crystal; system; theory; result; expt.
beta-lutetium pyrosilicate; sheared by +1.12% between the [001] and [010] axes; r2SCAN; calculated lowest direct bandgap 5.310 eV; unstrained Lu2Si2O7 (C2/m): optical gap = 7.15 eV (10 K, exciton peak in synchrotron VUV luminescence excitation)
L10 VRh; under an applied pressure of 3 GPa; HSE06; cell volume per atom 13.0 Å3/atom; VRh (P4/mmm) at ambient pressure: volume = 13.58 Å³/atom (diffraction)